{"compound": "NiZn₂Si", "space_group": "I4/mmm", "system": "at the lattice parameters of NiCu₂Si", "method": "DFT (PBEsol)", "net magnetic moment [μB per atom]": 0.00}
{"compound": "Zr₂WTa₃", "space_group": "R-3m", "method": "r2SCAN meta-GGA", "volume [Å³ per atom]": 19.8}
{"compound": "Zr₂Te₄SeS", "space_group": "Pm", "method": "rVV10", "formation energy [eV per atom]": -0.82}
{"compound": "Ba2BiSbO6", "space_group": "R-3", "method": "DFT (PBEsol)", "highest zone-centre vibration of the computed cell [cm⁻¹]": 656.4}
{"compound": "4H-silver", "space_group": "P6₃/mmc", "system": "biaxially strained by -2% in the (0001) plane", "method": "r2SCAN-L", "calculated band gap [eV]": 0.00, "experiment": "unstrained Ag (Fm-3m): band gap 0 eV (a metal, no gap)"}
{"compound": "SnZn₄S₅", "space_group": "Imm2", "method": "DFT (PBEsol)", "remark": "doubtful", "mean electronic relative permittivity": 7.367, "long-wavelength refractive index (mean over directions)": 2.714}
{"compound": "Au₃VSSe₃", "space_group": "R3m", "method": "PBEsol+U", "mean electron effective mass [electron masses]": 0.51}
{"compound": "Na₂MgGeSe₄", "space_group": "I-4", "system": "pressurized to 1 GPa", "method": "HSE06 hybrid DFT", "calculated band gap [eV]": 3.02}
{"compound": "NaSrSCl", "space_group": "R3m", "method": "TASK", "calculated smallest direct gap [eV]": 5.604}
{"compound": "HfMoSe₂Te₂", "space_group": "P-3m1", "system": "at the lattice parameters of HfZrSe₂Te₂", "method": "r2SCAN+rVV10", "remark": "without LO-TO splitting", "highest zone-center phonon frequency [cm⁻¹]": 231}
{"compound": "LiNbO3-type zinc metastannate", "method": "r2SCANh", "calculated smallest direct gap [eV]": 2.979, "experiment": "band gap 3.4 eV"}
{"compound": "Rb₂TaMnF₆", "space_group": "Fm-3m", "method": "DFT (PBEsol)", "density of states within about 0.2 eV of the Fermi level [states/eV per atom]": 0.424, "spin polarisation near the Fermi level [%]": -94.29, "largest spin moment on one atom [μB]": 4.117}
{"compound": "calcium tungstate (CaWO₄)", "space_group": "P2/c", "system": "biaxially strained by +1.6% in the (100) plane", "method": "DFT (PBEsol)", "remark": "without LO-TO splitting", "highest zone-center phonon frequency [cm⁻¹]": 887, "experiment": "unstrained CaWO4 (I41/a): highest zone-centre phonon 911 cm⁻¹ (room-temperature Raman scattering)"}
{"compound": "CaMg₆In₂", "space_group": "P4/mmm", "method": "PET-OMat-S (machine-learned potential)", "formation energy [eV per atom]": -0.12}
{"compound": "Ba₂LiAuO₄", "space_group": "P4/mmm", "method": "DFT (PBEsol)", "formation energy [eV per atom]": -1.89}
{"compound": "SrCd₃O₄", "space_group": "Pm-3m", "method": "r2SCAN meta-GGA", "formation energy [eV per atom]": -1.64}
{"compound": "4H-germanium", "system": "biaxially strained by +3.6% in the (11-20) plane", "method": "DFT-LDA", "calculated band gap [eV]": 0.00}
{"compound": "Co2NiAl2", "space_group": "R3m", "method": "r2SCAN meta-GGA", "formation energy [eV per atom]": -0.34}
{"compound": "CrNi2PtN", "space_group": "P4/mmm", "method": "HSE06 hybrid DFT", "net magnetic moment [μB per atom]": 0.98}
{"compound": "HgMg₃STe₃", "space_group": "Amm2", "method": "MACE-MPA-0 (machine-learned potential)", "volume [Å³ per atom]": 32.6}
{"compound": "Sc₃GaO", "space_group": "Pmmm", "method": "SevenNet-l3i5 (machine-learned potential)", "volume [Å³ per atom]": 17.0}
{"compound": "Al4P3Sb", "space_group": "Amm2", "method": "PET-OMat-S+D3(BJ) (machine-learned potential)", "volume [Å³ per atom]": 22.2}
{"compound": "PdAgSn₄", "space_group": "P4/mmm", "method": "r2SCAN meta-GGA", "volume [Å³ per atom]": 24.0}
{"compound": "RbSrCO₃F", "space_group": "P-6m2", "system": "+2% (10-10) biaxial strain, out-of-plane dimension fixed", "method": "DFT (PBEsol)", "static dielectric constant": 8.5}
{"compound": "Cs₃TeO₄F", "space_group": "P-43m", "method": "r2SCAN meta-GGA", "remark": "without LO-TO splitting", "highest zone-center phonon frequency [cm⁻¹]": 792}
{"compound": "MgZr3N", "space_group": "Pmmm", "system": "-2.4% uniaxial strain along [100]", "method": "DFT (PBEsol)", "volume [Å³ per atom]": 18.3}
{"compound": "Rb₂AlF₆", "space_group": "P-3m1", "method": "DFT (PBEsol)", "formation energy [eV per atom]": -2.84}
{"compound": "Sc₆YN₇", "space_group": "I4/mmm", "method": "r2SCAN meta-GGA", "volume [Å³ per atom]": 11.9}
{"compound": "Rb₂AuBr", "space_group": "R3m", "method": "r2SCAN meta-GGA", "lowest optical phonon at the zone centre (negative if imaginary) [cm⁻¹]": 46.72}
{"compound": "Ni3InSi2", "space_group": "P6/mmm", "method": "AM05", "formation energy [eV per atom]": -0.47}
{"compound": "VWIrNi", "space_group": "Pmmm", "method": "MS0", "density of states within about 0.2 eV of the Fermi level [states/eV per atom]": 0.527, "mean Fermi velocity [10⁵ m/s]": 5.009}
{"compound": "Ag₂HgSnSe₄", "space_group": "I-42m", "method": "DFT (PBEsol)", "formation energy [eV per atom]": -0.21}